Calculated properties

Fe1 Ho1 O3 (space group Pnma) / PBE+D3 (remark: of the electrons alone, at long wavelengths) / optical index n 3.54 / birefringence magnitude 0.251 [experimental value: size of the birefringence 0.042 (orthorhombic perovskite, at 633 nm)]
Ag1 In3 K2 Se6 (space group C2/c) / vdW-DF-cx / theoretical lowest direct bandgap 1.09 eV
xenotime TbPO4 / HSEsol / isotropic modulus of rigidity 66.2 GPa / E (polycrystalline average) 175 GPa / aggregate Poisson's ratio 0.318 / elastic tensor component C11 298 GPa / elastic tensor component C12 33.0 GPa / elastic tensor component C13 105 GPa
rock-salt LaS (space group Fm-3m) / PBE+D3 (remark: the same as its TO mode, since it is a metal in this method) / zone-center LO phonon frequency 267 cm-1
alpha-Co2SiO4 / AM05 (remark: in its own antiferromagnetic order) / net magnetic moment μ 0.00 Bohr magnetons per atom
L10 FePt (space group P4/mmm) / vdW-DF2 / net magnetic moment μ 1.66 Bohr magnetons per atom [experimental value: net moment 1.7 μB/atom]
O5 P1 Rb1 Ti1 (space group Pna21) / r²SCAN / elastic tensor component C66 48.1 GPa
berthierite (FeSb2S4) (space group Pnma) / r2SCAN+D4 / V/N 21.7 Å³ per atom [experimental value: volume 21.77 Å³/atom (diffraction)]
alpha-KYbW2O8 / rev-vdW-DF2 / ΔE_f -2.56 eV per atom
CsCeCdSe3 (space group Cmcm) / HSE06+D3 / theoretical electronic band gap 3.17 eV [experimental value: band gap 2.4 eV (orthorhombic)]
Pt3 Ta1 (space group P21/m) / revPBE+D3 / ΔE_f -0.74 eV per atom
Co1 F3 Rb1 (space group Pm-3m) / r2SCANh / theoretical lowest direct bandgap 3.85 eV